MACE-MPA-0 (machine-learned potential) predicts that ScInAl$_{2}$S$_{6}$ (space group R3, No. 146) has a bulk modulus B of 86 GPa.

PBE+SOC gives CdZnSe$_{2}$ (space group P3m1, No. 156) (-3% [1$\bar{1}$00] uniaxial strain, lateral dimensions fixed) a theoretical energy gap of 0.84 eV. Experimentally, unstrained CdZnSe2 (alloy, F-43m) has a band gap of 2.1 eV (experimental value quoted from Adachi's 2009 compilation).

PET-OMat-S (machine-learned potential) gives wurtzite gallium(III) nitride (under uniaxial strain of +2% in the [1$\bar{1}$00] direction) a ΔE vs. the undeformed cell of 4.356 meV/atom and a σ$_{uniaxial}$ (tensile > 0) of 5.884 GPa.

DFT (PBEsol) gives NaLiAsPN$_{4}$ (space group I$\bar{4}$, No. 82) (under uniaxial strain of +1.5% in the [001] direction) a m$_{e}$* of 0.52 m₀.

LAK gives V5B2Si (space group I4/mcm) an average DOS within approximately ±0.4 eV of the Fermi level of 0.404 states/eV per atom.

r2SCAN meta-GGA gives Si2C3 (space group I-4m2) (+2.4% uniaxial strain along [001]) a hole eff. mass (directional harmonic avg.) of 0.522 m₀, a ΔE vs. the undeformed cell of 7.505 meV/atom and a σ$_{uniaxial}$ (tensile > 0) of 10.99 GPa.

r2SCAN meta-GGA predicts that RbNa$_{2}$Ni$_{3}$F$_{9}$ (space group P6$_{3}$/mmc, No. 194) has a maximum local spin moment of 1.730 μB.

PET-OMat-S (machine-learned potential) gives Au$_{2}$ZnSnS$_{4}$ (space group I$\bar{4}$2m, No. 121) a volume of 23.3 Å^3/atom.

SevenNet-0 (machine-learned potential) gives HfSi$_{2}$N$_{4}$ (space group I$\bar{4}$2d, No. 122) a volume of 10.6 Å^3/atom.

PET-OMat-S (machine-learned potential) gives AuCuBr$_{2}$ (space group P3m1, No. 156) (remark: without LO-TO splitting) a top zone-centre optical mode of 184 cm^-1.

SevenNet-0 (machine-learned potential) gives Sc$_{2}$BiAlO$_{6}$ (space group R3, No. 146) a bulk modulus B of 152 GPa.

DFT (PBEsol) predicts that CsKY$_{2}$Cd$_{2}$N$_{4}$ (space group I$\bar{4}$2m, No. 121) (biaxially strained by -0.8% in the (001) plane) (remark: doubtful: the gap is so narrow that the bands may be inverted) has a m$_{e}$* of 0.24 m₀.

SCAN predicts that MnTe (manganese(II) telluride) (space group P6$_{3}$/mmc, No. 194) (under an applied pressure of 0.5 GPa) has a maximum local spin moment of 4.094 μB. In the lab, MnTe (NiAs type, P63/mmc) at ambient pressure shows an ordered moment of 5 μB (for Mn).

rVV10 gives I2PPbY (space group P-6m2, hexagonal) a volume of 42.3 Å^3/atom.

DFT (PBEsol) gives NiMoP (space group P$\bar{6}$2m, No. 189) a formation energy from the elements of -0.32 eV/atom.

r2SCAN meta-GGA gives Pb2ZrTiO6 (space group Fm-3m) (remark: doubtful) a m$_{e}$* of 0.78 m₀.

DFT (PBEsol) predicts that Ba$_{2}$ZrSnO$_{6}$ (space group P4/mmm, No. 123) has a formation energy from the elements of -2.86 eV/atom.

HSE06 hybrid DFT predicts that K$_{4}$CuAgP$_{2}$ (space group C2/m, No. 12) (biaxially strained by +1.5% in the (100) plane) has a theoretical energy gap of 1.71 eV.

PBE+U gives Sr$_{2}$In$_{3}$MnO$_{8}$ (space group P2$_{1}$, No. 4) a lattice parameter along the a axis of 5.747 Å, a b-axis lattice constant of 9.548 Å, a c-axis lattice parameter of 7.847 Å and a cell angle beta (conventional cell) of 92.60 deg.

HSE06@PBE predicts that CaAl$_{2}$HfO$_{6}$ (space group R32, No. 155) (under an applied pressure of 10 GPa) has a theoretical E$_{g}$ (direct) of 5.995 eV.

DFT (PBE) predicts that ZnSiN$_{2}$ (zinc silicon nitride) (space group R3m, No. 160) (biaxially strained by -0.8% in the (0001) plane) has a ΔE vs. the undeformed cell of 1.958 meV/atom and an average in-plane normal stress (+ tensile, − compressive) of -3.169 GPa.

DFT-LDA predicts that Hg2SSe (space group R-3m) has a bulk modulus B of 83 GPa.

DFT (PBE) gives Ge$_{2}$SeTe (space group R$\bar{3}$m, No. 166) a volume of 25.6 Å^3/atom.

PET-MAD-S 1.6 (machine-learned potential) predicts that LiInSe$_{2}$ (lithium indium selenide) (space group P3m1, No. 156) has a bulk modulus B of 31 GPa.